crystal & space group & system & method & result & experiment \\
\hline
β-lithium gallium oxide & - & - & MS2 & volume 10.7 Å³ per atom & volume = 10.75 Å³/atom (diffraction) \\
C15 CaAl2 & Fd-3m & - & HSEsol & bulk modulus 60 GPa & bulk modulus = 47 GPa \\
stannite Cu2ZnGeSe4 & I-42m & - & r²SCAN-L & formation energy -0.39 eV per atom & - \\
Heusler AlTiCo$_2$ & Fm$\bar{3}$m & - & DFT (PBEsol) & spin moment of Co 0.57 μB & ordered moment = 0.35 μB (for Co) \\
CdCs$_2$Ge$_3$S$_8$ & P2$_1$2$_1$2$_1$ & - & rev-vdW-DF2 & formation energy -0.74 eV per atom & - \\
AlTa$_2$C MAX phase & P6$_3$/mmc & - & r²SCAN+rVV10 & volume 14.2 Å³ per atom & - \\
boron antimonide (BSb) & F$\bar{4}$3m & structure from r2SCAN relaxation & QSGW & calculated least direct gap 3.48 eV & - \\
LaCsP$_4$O$_{12}$ & P2$_1$ & - & DFT (PBE) & volume 17.0 Å³ per atom & volume = 16.23 Å³/atom (293 K, diffraction) \\
wurtz-stannite GaCd$_2$AgS$_4$ & - & structure from r2SCAN relaxation & HSE06 with spin-orbit coupling & calculated least direct gap 2.22 eV & band gap = 2.15 eV (300 K) \\
ilmenite sodium bismuthate(V) & - & - & MS2 & volume 14.3 Å³ per atom & volume = 14.30 Å³/atom (diffraction) \\
GdK$_3$F$_6$ & P2$_1$/c & - & B3LYP & volume 19.8 Å³ per atom & - \\
B2 HfRu & Pm-3m & - & OFR2 & lattice constant a 3.213 Å & a = 3.233 Å (diffraction) \\